Within r2SCAN, B2 NiMn (+2% [001] uniaxial strain) is found to have a volume of 12.5 Å³ per atom. When unstrained NiMn (Pm-3m) is measured, the volume is 13.23 Å³/atom (diffraction).

Y₃As₂Bi (#164) (ordered P3m1 structure with 17% unlike-atom pairs) was studied in MACE-MPA-0 (machine-learned potential), where its volume equals 27.0 Å³ per atom.

Within r2SCAN+rVV10, NbSTe (#8) (under 1.5 GPa pressure) is found to have a volume of 22.9 Å³ per atom.

Within SevenNet-0 (machine-learned potential), Tl₂PdF₃Cl (#38) is found to have a volume of 23.3 Å³ per atom.